compound	symmetry	case	method	remark	highest optical phonon frequency at Γ [cm^-1]	expt.
MnFeNiGa	F-43m, no. 216	-	hybrid DFT (HSE06)	doubtful; without LO-TO splitting	289	-
ordered Cs0.5Rb2.5AuBr2	C2/m, no. 12	-	DFT (PBEsol)	without LO-TO splitting	88	-
ordered MgS0.4Te0.6	I-4m2, no. 119	+3.6% shear strain between [110] and [001]	DFT (r2SCAN)	without LO-TO splitting	329	-
MoSi2-type Cr2Al	-	+0.8% biaxial strain in the (110) plane	DFT (r2SCAN)	without LO-TO splitting	401	-
Pb4GeTe5	I4/mmm, no. 139	-	GFN1-xTB (tight binding)	without LO-TO splitting	170	-
MgLaGe2	P4/mmm	on the lattice of MgLaSn2	hybrid DFT (HSE06)	without LO-TO splitting	181	-
SrPtSi2	R-3m, no. 166	-	PET-OMat-S (machine-learned potential)	without LO-TO splitting	302	-
ordered Al0.5Ga0.5Te	Cm, no. 8	-	r2SCAN+D3(BJ)	without LO-TO splitting	384	-
IrCu3	Pmmm, no. 47	-	DFT (PBEsol)	without LO-TO splitting	241	-
lithium gallium telluride	P3m1, no. 156	-	rVV10	without LO-TO splitting	420	LiGaTe2 (I-42d): highest zone-centre phonon 340 cm⁻¹ (Raman and infrared spectra)
magnesium silicide	Fm-3m, no. 225	-	DFT (PBEsol)	without LO-TO splitting	282	highest zone-centre phonon 266.9 cm⁻¹ (300 K, infrared-active TO mode)
ordered Mo0.75W0.25O3	Cm, no. 8	+2.4% biaxial strain in the (001) plane, other dimensions held	DFT (PBEsol)	without LO-TO splitting	971	-